Simulation summary

| formula | symmetry | system | functional | remark | result | measured |
|---|---|---|---|---|---|---|
| hexagonal Zr2Hf2C2SeS | P-6m2, hexagonal | P-6m2 chemical order, 32% hetero-pairs | rSCAN | - | density of states within about 0.4 eV of the Fermi energy 0.205 states/eV per atom | - |
| orthorhombic C4H16Cl6N2Pt | Immm, orthorhombic | - | HSE06+D3 | - | atomic volume 13 Å^3/atom | - |
| monoclinic NbTaFeO6 | Cm, monoclinic | parallel magnetic moments | PBEsol | - | magnetic moment per atom 0.4 μB/atom | - |
| monoclinic NbCuSe3 | C2/m, monoclinic | - | MACE-MPA-0 (machine-learned potential) | - | ΔH_f -0.4 eV atom⁻¹ | - |
| Zr2TiV6Mn3 | Immm | +1% uniaxial strain along [001] | r²SCAN | - | atomic volume 14 Å^3/atom | - |
| Ag2CuSbSe4 | Fmm2 | - | PBEsol | - | atomic volume 25 Å^3/atom | - |
| rhombohedral C5N4 | R3c, rhombohedral | +3% (11-20) biaxial strain | HSE06+D3 | - | computed min. direct gap 7.738 eV; median of the energy distribution of optical transitions 10.37 eV; energy relative to the unstrained structure 0.548 meV/atom; mean biaxial stress (tension positive) 0.461 GPa | - |
| Tl2PdF3Br | Amm2 | +4.5% shear strain between [001] and [100] | PBEsol | - | electron band mass 0.84 mₑ | - |
| NiTe2 | Cmcm | - | LDA | - | computed band gap 0.0 eV | NiTe2 (P-3m1): band gap 0 eV (a metal, no gap) |
| tetragonal Rh5HfY4 | P4/mmm, tetragonal | +1.5% [001] uniaxial strain, lateral dimensions fixed | r²SCAN | doubtful | energy relative to the unstrained structure 2.652 meV/atom | - |
| VMnAl2 | P4/mmm | - | OFR2 | doubtful: it includes the strain energy of another functional's geometry | ΔH_f -0.3 eV atom⁻¹ | - |
| tetragonal Fe4VHf3 | P4/mmm, tetragonal | - | PBEsol | - | compression modulus 192 GPa | - |